Computed values

When Zn_Li (site 2 of 3) in NbLi3O4 in P2/c, No. 13 (1 in 12) is calculated with DD-r2SCANH, the theoretical largest spacing between adjacent energy levels near the Fermi level is 3.016 eV, the theoretical electronic gap between occupied and empty levels is 2.652 eV, the net spin magnetization integrated over the cell is 1 Bohr magnetons and the maximum site-projected spin moment is 0.552 Bohr magnetons. We ran HSE06 on Br_Se (site 3 of 3) in Sb2Se3 in P2_1/m, No. 11 (1 in 24) (remark: doubtful: the cells may differ in a second way, such as a distortion that only some of them made, so their differences needn't come from the stated change) and found that its theoretical largest spacing between adjacent energy levels near the Fermi level is 0.944 eV. Experimentally, undoped Sb2Se3 (phase not stated) has a band gap of 1.2 eV (direct, approximate value). When neutral V_Al (next to 1 As and 3 Sb) in Al2GaAsSb2 in Cm, No. 8 (36-atom cell) is calculated with HSE06, the theoretical largest spacing between adjacent energy levels near the Fermi level is 0.925 eV and the theoretical electronic gap between occupied and empty levels is 0.000 eV. When ZrSrTeO6 in P312, No. 149 is calculated with DD-r2SCANH, the theoretical largest spacing between adjacent energy levels near the Fermi level is 5.993 eV and the theoretical electronic gap between occupied and empty levels is 5.993 eV. We ran HSE06 on Ba4Hf3S10 in I4/mmm and found that its theoretical largest spacing between adjacent energy levels near the Fermi level is 1.451 eV and its theoretical electronic gap between occupied and empty levels is 1.451 eV. When neutral V_Cl in SnCs2Cl2I2 in I4/mmm, No. 139 (35-atom cell) is calculated with HSE06, the theoretical largest spacing between adjacent energy levels near the Fermi level is 0.923 eV, the theoretical electronic gap between occupied and empty levels is 0.923 eV, the net spin magnetization integrated over the cell is 1 Bohr magnetons and the maximum site-projected spin moment is 0.183 Bohr magnetons. As measured, undoped SnCs2Cl2I2 (I4/mmm) has an optical gap of 2.62 eV (powder, diffuse reflectance). When Ca_In in chalcopyrite InCuSe2 (1 in 8) is calculated with HSE06, the theoretical largest spacing between adjacent energy levels near the Fermi level is 0.847 eV and the theoretical electronic gap between occupied and empty levels is 0.000 eV. Experimentally, undoped InCuSe2 (chalcopyrite, I-42d) has a band gap of 1.04 eV. We ran r2SCAN on BiLaRb2S4 in P2/m, No. 10 and found that its theoretical largest spacing between adjacent energy levels near the Fermi level is 2.295 eV and its theoretical electronic gap between occupied and empty levels is 2.295 eV. When K3H2F in I4/mmm, No. 139 is calculated with HSE06, the theoretical largest spacing between adjacent energy levels near the Fermi level is 5.074 eV and the theoretical electronic gap between occupied and empty levels is 5.074 eV. When Ag substituting for Si in Bi4Si3O12 in I-43d (1 in 6) is calculated with r2SCAN+rVV10, the theoretical largest spacing between adjacent energy levels near the Fermi level is 2.780 eV and the theoretical electronic gap between occupied and empty levels is 0.000 eV. Experiment gives undoped Bi4Si3O12 (I-43d) an optical gap of 4.35 eV (single crystal, transmission cut-off wavelength). We ran AM05 on Ba_Ta in M-TaYO4 in C2/c, No. 15 (1 in 4) and found that its theoretical largest spacing between adjacent energy levels near the Fermi level is 2.994 eV and its theoretical electronic gap between occupied and empty levels is 0.000 eV. In experiments on undoped TaYO4 (C2/c), the optical gap is 5.0 eV (single crystal, absorption edge from Tauc plots of polarized transmittance). When a neutral H interstitial in InGa2Al3Sb6 in Cm (36-atom cell) is calculated with PBEsol, the theoretical largest spacing between adjacent energy levels near the Fermi level is 0.287 eV and the theoretical electronic gap between occupied and empty levels is 0.000 eV. When zinc blende CdS in F-43m, No. 216 is calculated with LDA, the theoretical largest spacing between adjacent energy levels near the Fermi level is 1.137 eV and the theoretical electronic gap between occupied and empty levels is 1.137 eV. Measurements on CdS (F-43m) find a band gap of 2.5 eV (cubic, direct). We ran DD-r2SCANH on a neutral Co-on-Li antisite in Na2LiCoH6 in P-3m1 (60-atom cell) and found that its theoretical largest spacing between adjacent energy levels near the Fermi level is 3.992 eV, its theoretical electronic gap between occupied and empty levels is 3.992 eV, its net spin magnetization integrated over the cell is 2 Bohr magnetons and its maximum site-projected spin moment is 1.875 Bohr magnetons. We ran HSE06 on neutral V_S (site 2 of 2) in Pb4S3Se in R-3m, No. 166 (32-atom cell) and found that its theoretical largest spacing between adjacent energy levels near the Fermi level is 0.256 eV, its theoretical electronic gap between occupied and empty levels is 0.256 eV, its net spin magnetization integrated over the cell is 0.000 Bohr magnetons and its maximum site-projected spin moment is 0.000 Bohr magnetons. We ran HSE06 on zinc blende AlN and found that its theoretical largest spacing between adjacent energy levels near the Fermi level is 4.546 eV and its theoretical electronic gap between occupied and empty levels is 4.546 eV. Experiment gives it a band gap of 5.34 eV (zincblende). We ran DD-RSH-CAM on YSeF in Pnma and found that its theoretical largest spacing between adjacent energy levels near the Fermi level is 3.942 eV and its theoretical electronic gap between occupied and empty levels is 3.942 eV. We ran HSE06 on a neutral Mo vacancy in MoBr3 in Pmmn (32-atom cell) (remark: doubtful) and found that its theoretical largest spacing between adjacent energy levels near the Fermi level is 0.667 eV. We ran DD-PBE0+SOC on W2Ag2O7 in P-1, No. 2 and found that its theoretical largest spacing between adjacent energy levels near the Fermi level is 3.135 eV and its theoretical electronic gap between occupied and empty levels is 3.135 eV. When a neutral O interstitial in In5Al3As4Sb4 in R3m (48-atom cell) is calculated with HISS, the theoretical largest spacing between adjacent energy levels near the Fermi level is 0.462 eV and the theoretical electronic gap between occupied and empty levels is 0.462 eV. When Se_Br in alpha-BeBr2 (25% Se) is calculated with HSE06@PBE, the theoretical largest spacing between adjacent energy levels near the Fermi level is 3.547 eV, the theoretical electronic gap between occupied and empty levels is 1.556 eV, the net spin magnetization integrated over the cell is 1 Bohr magnetons and the maximum site-projected spin moment is 0.338 Bohr magnetons. We ran r2SCAN on Si substituting for B in Li2AlBS4 in I-4 (1 in 8) (remark: doubtful: the moment doesn't fit the electron count, so bands are partly filled on this k-mesh) and found that its theoretical largest spacing between adjacent energy levels near the Fermi level is 3.443 eV and its theoretical electronic gap between occupied and empty levels is 0.000 eV. We ran PBEsol on C_N (next to 2 Al and 2 Ga) in Al2GaN3 in P31m, No. 157 (1 in 18) and found that its theoretical largest spacing between adjacent energy levels near the Fermi level is 2.704 eV and its theoretical electronic gap between occupied and empty levels is 0.000 eV. When Al2GaN3 (alloy, P63mc) is measured, the band gap is 4.87 eV (film, optical transmittance and reflectance). When neutral P_As (site 2 of 2) in Ga3PAs2 in C222_1, No. 20 (24-atom cell) is calculated with PBEsol, the theoretical largest spacing between adjacent energy levels near the Fermi level is 0.885 eV and the theoretical electronic gap between occupied and empty levels is 0.885 eV.